Simulation summary

Crystal  Symmetry  System  Theory  Remark  Result  experiment
Ho4Cd  I4/mmm  -  r²SCAN, for the best-conducting or the mean polarisation  above a zero of ε1 at 2.32 eV that is too damped to count  energy of the lowest plasmon for the best-conducting or the mean polarisation 12.73 eV  -
MgCdSe2  Pna2_1  -  HSEsol  -  electronic permittivity 5.07; lowest optical vibration at Γ 41 cm⁻¹; highest vibration at Γ, with the longitudinal shift 319 cm⁻¹  -
Sb2TeCl  R-3m  -  r²SCAN+rVV10  -  density 5.23 g/cm³; energy above competing phases 36 meV/atom; cohesive energy 2.74 eV/atom  -
CaSn2O3  Pnma  -  r²SCAN+rVV10  -  density 5.03 g/cm³; energy above competing phases 114 meV/atom; cohesive energy 4.98 eV/atom  -
Al2SbP  R3m  -  r2SCAN meta-GGA  -  energy of formation -0.41 eV/atom  -
Cd4Te3Se  Pmm2  -  r2SCAN meta-GGA  -  calculated band gap 0.98 eV  -
SnTa2Se4  Imm2  -  r²SCAN, from the Fermi surface  -  mean plasma frequency 2.13 eV  -
AgCdInS3  Cm  -  r²SCAN+rVV10  -  calculated least direct gap 0.57 eV  -
MgSiO3  Pm-3m  -  G0W0 from r²SCAN  -  calculated least direct gap by G0W0 with spin-orbit coupling 7.30 eV; calculated excess of the least direct gap over the band gap by G0W0 with spin-orbit coupling 1.55 eV  -
Cd2Ge2AsP3  C2  -  strained cells' stresses (r²SCAN)  -  longitudinal modulus, as AMSET was given it 120 GPa  -
Ra4Hf3TiO12  P4/mmm  (001) surface  r2SCAN meta-GGA  -  surface energy 1.05 J/m2  -
LaIrGa6  P4/mmm  -  G0W0 from r²SCAN  -  lifetime of electrons at 2 eV by G0W0 20.4 fs; inelastic mean free path of electrons at 2 eV by G0W0 2.4 nm; inelastic mean free path of electrons at 5 eV by G0W0 1.1 nm; lifetime of holes at 2 eV by G0W0 7.5 fs; inelastic mean free path of holes at 2 eV by G0W0 2.68 nm  -
Er2NiS  R-3m  -  r2SCAN meta-GGA  -  volume 20.7 Å³/atom  -
Ca2Ge3O8  C2/m  -  BSE on r²SCAN  -  linear dichroism of the O K edge 2.09 Mb; depth of the O K edge's first peak under the conduction band by the Bethe-Salpeter equation -0.1 eV  -
KSnAs  P6_3mc  -  r²SCAN+rVV10  -  volume 31.0 Å³/atom  volume = 31.21 Å³/atom (diffraction)
ZnGa2SnP4  I-42m  -  an optimally tuned hybrid (PBE-based, with a spin-orbit correction)  -  calculated excess of the least direct gap over the band gap, by the optimally tuned hybrid 0.04 eV  -
BaNiO3  P6_3cm  -  r2SCAN meta-GGA  -  energy of formation -1.96 eV/atom  -
Pt2AuZn4  R-3m  -  r2SCAN meta-GGA  -  volume 15.7 Å³/atom  -
Nb4VO12  P1  -  r²SCAN+U  -  free path beyond which half of the heat is carried at 300 K by the Boltzmann equation in r2SCAN+U 31.8 nm; share of the heat-carrying phonons' scattering that is by four-phonon collisions at 300 K by the Boltzmann equation in r2SCAN+U 6.6 %  -
Ca2NdTaO6  Pc  (10-1) surface  r2SCAN meta-GGA  -  surface energy 1.32 J/m2  -
ZnGeTeO6  P312  -  r2SCAN meta-GGA  -  lattice thermal conductivity in its best direction at 300 K by the Boltzmann equation in r2SCAN 8.93 W/(m K)  -
(111)-oriented Nb5AlSn2 surface  I4/mcm  -  r2SCAN meta-GGA  -  work function 4.11 eV  -
Y2Al2Ge3  C2/m  -  r2SCAN meta-GGA  -  volume 21.3 Å³/atom  -
Ti2NbSi2  P4/mbm  -  r2SCAN meta-GGA  -  density 5.30 g/cm³; energy above competing phases 21 meV/atom; cohesive energy 5.82 eV/atom; states at Fermi level 0.45 per eV per atom  -
AgIn2AsTe2  I-4m2  temperature: 300  HSE06 hybrid DFT  -  lattice thermal conductivity in its best direction at 300 K by the Boltzmann equation in HSE06 3.17 W/(m K); mean lattice thermal conductivity with one isotope of each element at 300 K by the Boltzmann equation in HSE06 2.71 W/(m K); share of the heat-carrying phonons' scattering that is by four-phonon collisions at 300 K by the Boltzmann equation in HSE06 24.2 %; free path beyond which half of the heat is carried at 300 K by the Boltzmann equation in HSE06 39.8 nm; lattice thermal conductivity along a at 300 K by the Boltzmann equation in HSE06 3.17 W/(m K); lattice thermal conductivity along b at 300 K by the Boltzmann equation in HSE06 3.17 W/(m K)  -
tetradymite-type Sb2Te2Se  R-3m  temperature: 300  HSE06+D3  k-mesh untested  lattice thermal conductivity in its best direction at 300 K by the Boltzmann equation in HSE06 3.19 W/(m K); mean lattice thermal conductivity with one isotope of each element at 300 K by the Boltzmann equation in HSE06 2.37 W/(m K); lattice thermal conductivity along a at 300 K by the Boltzmann equation in HSE06 3.19 W/(m K); lattice thermal conductivity along b at 300 K by the Boltzmann equation in HSE06 3.19 W/(m K); lattice thermal conductivity along c at 300 K by the Boltzmann equation in HSE06 0.70 W/(m K)  -
AgZn2BO4  I-42m  -  strained cells' stresses (r²SCAN)  -  longitudinal modulus, as AMSET was given it 230 GPa  -
Gd7Ni2Te2  Imm2  -  Boltzmann equation in r²SCAN  -  share of the lattice thermal conductivity that is tunnelling between modes at 300 K by the Boltzmann equation in r2SCAN 7.49 %; mean width of the phonons, as a share of their frequency, at 300 K by the Boltzmann equation in r2SCAN 1.57 %  -
Ba2ZnO3  C2/c  -  DD-r²SCANH with spin-orbit coupling  -  excess of the least direct gap over the band gap by DD-r2SCANH 0.02 eV  -
Na7Cd  Fm-3m  -  r2SCAN meta-GGA  -  net moment 0.00 μB/atom  -
SrZnF4  Cmc21  -  r²SCAN+rVV10  -  density 4.71 g/cm³; energy above competing phases 14 meV/atom; cohesive energy 4.61 eV/atom  -
CaGaGe  P63/mmc  -  DFT (PBEsol)  -  resistivity at 300 K of a square wire 8 nm wide 102.2 μΩ cm  -